First-principles data

According to PBE, Mo2C [Pnnm] has a modulus of rigidity (G) of 153 GPa and a Young modulus of 391 GPa. When Mo2C (Pbcn) is measured, the shear modulus is 139 GPa (ultrasonic pulse-echo). When Mo2C (β, hcp, P63/mmc) is measured, the Young's modulus is 533 GPa.
According to r2SCAN, Ni3Sn4 [C2/m] has a modulus of rigidity (G) of 55 GPa and a Young modulus of 143 GPa. Experimentally, it has a shear modulus of 50 GPa (293 K, from Young's modulus and Poisson's ratio measured in compression) and a Young's modulus of 133.3 GPa (293 K, static compression test).
At the PBE level, Cu3Au-type MgPt$_3$ shows a modulus of rigidity (G) of 78 GPa and a Young modulus of 205 GPa.
At the PBE level, LaCo$_2$Ni$_2$B$_4$ [P-4] shows a modulus of rigidity (G) of 67.9 GPa and a Young modulus of 182 GPa.
At the r²SCAN+rVV10 level, Cs$_2$Ag$_2$TiS$_4$ [P4$_2$/mcm] shows a modulus of rigidity (G) of 16.1 GPa and a Young modulus of 41 GPa.
According to r2SCAN, Zr$_2$P$_2$TeS [P4mm] (no spin) has a modulus of rigidity (G) of 30 GPa and a Young modulus of 72 GPa.
At the r2SCAN level, MnNi$_3$Al$_2$ [P-3m1] shows a modulus of rigidity (G) of 69 GPa and a Young modulus of 183 GPa.
At the r2SCAN level, Ta$_2$RuB$_2$ [P4/mbm] shows a modulus of rigidity (G) of 192 GPa and a Young modulus of 477 GPa.
At the r²SCAN+rVV10 level, Rb2In3 [I4/mmm] shows a modulus of rigidity (G) of 13 GPa and a Young modulus of 33 GPa.
At the r²SCAN+rVV10 level, SrCaSi2P4 [I-4] shows a modulus of rigidity (G) of 19 GPa and a Young modulus of 51 GPa.
At the r2SCAN level, LaIr2P2 [P4/nmm] shows a modulus of rigidity (G) of 90 GPa and a Young modulus of 233 GPa.
At the r2SCAN level, TiTa$_3$B$_2$N$_2$ [Pmmn] shows a modulus of rigidity (G) of 193 GPa and a Young modulus of 480 GPa.
According to r²SCAN+rVV10, RbNbO$_2$ [P6$_3$/mmc] has a modulus of rigidity (G) of 96 GPa and a Young modulus of 238 GPa.
According to r²SCAN+rVV10, NaMo$_2$O$_4$ [P-1] has a modulus of rigidity (G) of 51.6 GPa and a Young modulus of 134 GPa.
According to r2SCAN, cesium aluminum molybdate [P-3m1] has a modulus of rigidity (G) of 26.3 GPa and a Young modulus of 64 GPa.
At the r2SCAN level, Pt$_2$CuZn [I4/mmm] shows a modulus of rigidity (G) of 65 GPa and a Young modulus of 176 GPa.